First-principles data

In experiments on ZnS (phase not stated), the hole mass is 0.57 m_e (weighted average). At the PBE+D3(BJ)+U level, 6H-zinc sulphide shows a direction-averaged hole mass m<sub>h</sub> (harmonic mean) of 0.435 m_0. At the PBE+D3 level, Si<sub>3</sub>C<sub>5</sub> (space group No. 215) (-1.5% (001) biaxial strain) shows an atomic volume of 9 Å³ per atom. At the PBEsol level, lead hafnate (PbHfO<sub>3</sub>) (space group No. 99) shows a volumetric mass density of 10.28 g/cm^3, a mean distance to the closest neighbouring atom of 2.134 Å, a lattice constant a of 4.097 Å, a lattice parameter c of 4.172 Å and a ⟨d<sub>NN</sub>⟩ (Hf site, 5-fold coordination) of 2.048 Å. Measurements on unstrained CuCrS2 (R3m) find a volume of 16.35 Å³/atom (300 K, diffraction). According to MACE-MPA-0 (machine-learned potential), copper chromium disulfide (CuCrS<sub>2</sub>) (space group No. 166) (-1% uniaxial strain parallel to [0001]) has an atomic volume of 19 Å³ per atom. At the PET-MAD-S 1.6+D3(BJ) (machine-learned potential) level, YScAlN<sub>3</sub> (space group No. 13) shows an atomic volume of 11 Å³ per atom. At the PBE level, LaYAl<sub>2</sub>O<sub>6</sub> (space group No. 155) (+0.5% uniaxial strain parallel to [0001]) shows a calculated lowest direct band-gap energy E<sub>dir</sub> of 4.655 eV. In experiments on CdTe (F-43m), the band gap is 1.56 eV (bulk). At the PBE+D3(BJ) level, zinc-blende cadmium telluride (space group No. 216) shows a calculated lowest direct band-gap energy E<sub>dir</sub> of 0.696 eV. When unstrained In (face-centred tetragonal, I4/mmm) is measured, the density is 7.31 g/cm³ (293 K). According to r²SCAN, In (space group I-43d) (-3% biaxial strain in the (001) plane) has a volumetric mass density of 7.289 g/cm^3, a mean distance to the closest neighbouring atom of 3.137 Å, a d<sub>min</sub>(In–first shell) of 3.137 Å, a d<sub>max</sub> from In to its first coordination shell of 3.253 Å and a lattice strain perpendicular to the (001) planes of 4.792 %.